compound, symmetry, method, mean atomic volume [Å³ per atom], experimental value
Rb2CoI4, Fd-3m, r2SCAN+U, 47.0, Rb2CoI4 (P21/m): volume = 43.51 Å³/atom (diffraction)